Simulation summary

LuTiO3Cl in C2/m, #12 / DFT (PBE) / density 5.71 g/cm³ / energy above competing phases 0 meV/atom / cohesive energy 6.43 eV/atom
MgSb2O6 in P-31m, #162 / hybrid DFT (HSE06) / energy of formation -1.72 eV per atom [lab value: MgSb2O6 (P42/mnm): formation enthalpy -1733 kJ/mol (at 298 K, from the Gibbs energy and entropy)]
La3O4 in P-3m1, #164 / DFT (r2SCAN) / density 6.19 g/cm³ / energy above competing phases 22 meV/atom / cohesive energy 6.79 eV/atom
NbBe4B in P-6m2, #187 / DFT (r2SCAN) / energy of formation -0.20 eV per atom
Mg2VO3 in P-3m1, #164 / DFT (r2SCAN) / volume 9.5 Å³ per atom
Rb3LaI6 in R3, #146 / DFT (r2SCAN) / volume 54.2 Å³ per atom
SrSc2F8 in C2/m, #12 / hybrid DFT (HSE06) / computed least direct gap 8.19 eV
Hf3Te2S4 in P-3m1, #164 / rev-vdW-DF2 / net moment 0.00 μB per atom
CaTaS3 in Cmcm, #63 / rev-vdW-DF2 / net moment 0.00 μB per atom
Tl2PtCl6 in Fm-3m, #225 / hybrid DFT (HSE06) / computed least direct gap 2.76 eV
PbSn(BO3)2 in R-3, #148 / DFT (r2SCAN) / density 6.08 g/cm³ / energy above competing phases -2 meV/atom / cohesive energy 5.70 eV/atom
Hf2MnIrH2 in P21/m, no spin / DFT (r2SCAN) / energy of formation -0.42 eV per atom
Li3Al2H8(BH4) in P21, #4 / a fit to the RPA's screening (on r2SCAN's bands) / inverse range of the screening 1.11 Å⁻¹
Li2CdSiO4 in P-42m, #111 / DFT (r2SCAN) / volume 11.2 Å³ per atom [lab value: Li2CdSiO4 (Pnma): volume 11.11 Å³/atom (diffraction)]
LiVO2 in C2/m, #12 / r2SCAN+U / energy of formation -2.48 eV per atom
YCo4B4 in P42/nmc, #137, without spin polarization / DFT (r2SCAN) / computed band gap 0.00 eV
zinc blende MgTe / DFT (PBE) / density 3.66 g/cm³ / energy above competing phases -445 meV/atom / cohesive energy 2.84 eV/atom [lab value: MgTe (phase not stated): cohesive energy 2.86 eV per atom (heats of formation); MgTe (wurtzite, P63mc): density 3.85 g/cm³]
MnRhAs in P-62m, #189 / DFT (r2SCAN) / computed band gap 0.00 eV
LuBeSi in P63/mmc / DFT (PBE) / bulk modulus 99 GPa
Bi2NiFeO6 in Pc, #7 / r2SCAN+U / largest altermagnetic splitting 0.15 eV / mean altermagnetic splitting 0.031 eV / lead of the best altermagnetic order over the best other 3.0 meV per magnetic atom
EuRu2Sb2 in I4/mmm, #139 / DFT (r2SCAN) / net moment 1.40 μB per atom
Ba2BiO3I in P3m1, #156 / r2SCANh / energy of formation -2.02 eV per atom
TlTiF4 in C2/c, #15 / hybrid DFT (HSE06) / computed least direct gap 2.97 eV
KHBPO5 in Cc, #9 / DFT (r2SCAN) / density 2.44 g/cm³ / energy above competing phases 20 meV/atom / cohesive energy 5.25 eV/atom